CrRh4CuGa2 intermetallic [#123], germanium at the gallium position (GeGa) (site 2 of 2), 1 in every 8 substituted by PBEsol+DMFT => largest lasting magnetic moment of any d shell in the paramagnetic regime 2.986 Bohr magnetons, largest unscreened (instantaneous) d-shell local moment 3.308 Bohr magnetons
SnSe (tin monoselenide) [#11], 2D form, layer count 2 by EV93 (remark: doubtful: the cells may differ in a second way, such as a distortion that only some of them made, so their differences needn't come from the stated change) => IP 4.00 eV; vs expt.: SnSe (orthorhombic (GeS-type, Pnma)): ionisation energy 4.92 eV ((100) face, XPS secondary cut-off)
NaAsS2 [#9] by DD-RSH-CAM => theoretical width of the largest electronic gap close to EF 2.739 eV, theoretical ε(lowest unoccupied) − ε(highest occupied) 2.739 eV; vs expt.: NaAsS2 (P21/c): band gap 2.23 eV
LaIrCoSi2 (lanthanum iridium cobalt silicide) [#119], neutral cobalt vacancy defect (VCo), 25 atoms/cell by HSE06 hybrid DFT => electronic DOS in a window of about ±0.4 eV centered on the Fermi energy 0.312 states/eV per atom
RuIrO4 [Cmmm], neutral Ru-on-Ir antisite, 24-atom cell by r2SCAN meta-GGA => electronic DOS in a window of about ±0.4 eV centered on the Fermi energy 0.471 states/eV per atom
Si5C3 [#156], neutral carbon on the silicon site (CSi) (site 5 of 5), supercell of 32 atoms, under silicon-rich conditions by rMS-RPBEl (remark: doubtful: it includes the strain energy of another functional's geometry) => E_f 3.26 eV
ZrMo2SiC4 [P3m1], (11-20) surface, 6.8 Å film by HSE06 hybrid DFT (remark: doubtful: it includes the strain energy of another functional's geometry) => γ_surf 2.08 J/m2
TlCr5Se8 (thallium chromium selenide) [#12], neutral selenium vacancy defect (VSe) (site 4 of 4), 28 atoms/cell by HSE06 hybrid DFT => theoretical width of the largest electronic gap close to EF 0.487 eV, theoretical ε(lowest unoccupied) − ε(highest occupied) 0.487 eV, cell spin magnetic moment 32 Bohr magnetons, maximum site-projected spin moment 3.615 Bohr magnetons
antifluorite dimagnesium carbide, palladium at the magnesium position (PdMg), 1 in every 32 substituted by DFT (PBEsol) (remark: doubtful: the moment doesn't fit the electron count, so bands are partly filled on this k-mesh) => cell spin magnetic moment 1.052 Bohr magnetons, maximum site-projected spin moment 0.210 Bohr magnetons
Mg2Zn2Al intermetallic [#127], (100) facet, thickness t = 13.2 Å by DFT-LDA (remark: doubtful: it includes the strain energy of another functional's geometry) => γ_surf 1.11 J/m2
SrAu2In intermetallic [#194] by DFT (PBEsol) => electronic DOS in a window of about ±0.2 eV centered on the Fermi energy 0.460 states/eV per atom
MgAgF4 (magnesium silver fluoride) [#14], neutral magnesium vacancy defect (VMg), 24-atom supercell, elemental reference states by PET-MAD-S 1.6 (machine-learned potential) => E_f 10.25 eV
SnC2O4 (tin(II) oxalate) [#15], phosphorus at the carbon position (PC), 1 in every 12 substituted by PET-OMat-S (machine-learned potential) (remark: doubtful: it includes the strain energy of another functional's geometry) => substitution energy E_sub -0.01 eV
Zr2VTe4 [C2/m], (110) surface, 11.2 Å film by DFT (PBEsol) => E_vac − EF 4.45 eV
FrLi2As (francium lithium arsenide), (010)-cut slab, ≈14-Å-thick layer with the outermost Li substituted by Ag, indices in the ordered crystal's lattice basis by HSE06 hybrid DFT => electron affinity (EA) 2.18 eV
Co5Pd2 [C2/m], (001) surface, 15.1 Å film by DFT (PBEsol) => E_vac − EF 4.78 eV
RaB2PbO6 [#148], silicon at the boron position (SiB), 1 in every 8 substituted by r2SCAN meta-GGA => mean dopant-site bond length (CN = 3) 1.699 angstrom, change in average atomic volume 1.377 %
Pt7Cu [Fm-3m], Re substituting for Pt (next to 12 Pt), 1 in 28 by HSE06 hybrid DFT (remark: doubtful) => substitution energy E_sub -1.47 eV
K2MgGeSe4 [#121], (001) facet, thickness t = 10.0 Å by SCAN => electron affinity (EA) 4.55 eV
KAg2FeV2O8 [#147], neutral vanadium on the silver site, 42 atoms/cell by r2SCAN meta-GGA (remark: not the ground state) => theoretical ε(lowest unoccupied) − ε(highest occupied) 0.061 eV
Sr2La2O5 (strontium lanthanum oxide) [#64] by SOGGA (remark: doubtful: it includes the strain energy of another functional's geometry) => E_form -3.09 eV atom⁻¹
In2GaTe2Se [I4mm] by SevenNet-0 (machine-learned potential) => elastic tensor component C44 6.71 GPa, ν_VRH 0.341, polycrystalline longitudinal sound velocity 2.706 km s⁻¹, polycrystalline transverse sound velocity 1.328 km s⁻¹, θD^el 144.9 K
Ga4PSb3 [P-43m] by HSE06 hybrid DFT (remark: doubtful: it includes the strain energy of another functional's geometry) => E_form -0.26 eV atom⁻¹
NbSn2PtSe8 [P2/m] by SCAN+rVV10 => electronic DOS in a window of about ±0.4 eV centered on the Fermi energy 0.306 states/eV per atom
SnSb3 (tin antimonide) [#25], arsenic at the antimony position (AsSb) (next to 2 Sb and 4 Sn), 1 in every 24 substituted by DFT (PBEsol) => electronic DOS in a window of about ±0.4 eV centered on the Fermi energy 0.475 states/eV per atom
orthorhombic copper zinc silicon selenide, manganese at the silicon position (MnSi), 1 in every 4 substituted by PBEsol+DMFT => largest lasting magnetic moment of any d shell in the paramagnetic regime 4.527 Bohr magnetons, largest unscreened (instantaneous) d-shell local moment 4.588 Bohr magnetons
Sc6IrTe2 (scandium iridium telluride) [#157], cobalt at the iridium position (CoIr), 1 in every 6 substituted by r2SCAN meta-GGA => substitution energy E_sub 1.95 eV
AgCuSb (silver copper antimonide) [#129] by r2SCAN meta-GGA => lattice parameter a 4.242 angstrom, c-axis length 6.282 angstrom, D_calc 8.611 g/cm3, mean distance to the closest neighbouring atom 2.731 angstrom, smallest interatomic separation 2.729 angstrom
ScPd4Au3 intermetallic [#139], (100) facet, thickness t = 10.2 Å by HSE06 hybrid DFT (remark: doubtful: it includes the strain energy of another functional's geometry) => γ_surf 1.32 J/m2
Sn4O3Se3Te2 [Pm] by r2SCAN+rVV10 => cell volume per atom 24.0 Å³ per atom
ordered In0.875Ga0.125As0.5Sb0.5 [#6], tellurium at the arsenic position (TeAs) (site 4 of 4), 1 in every 8 substituted by OFR2 (remark: doubtful: it includes the strain energy of another functional's geometry) => substitution energy E_sub 0.11 eV
TaMo3W4B4 (tantalum molybdenum tungsten boride) [#38] by HSE12s+SOC (remark: doubtful: it includes the strain energy of another functional's geometry) => energy relative to the composition-weighted average of TaWB and MoWB in their P4/mbm forms -1.280 meV atom⁻¹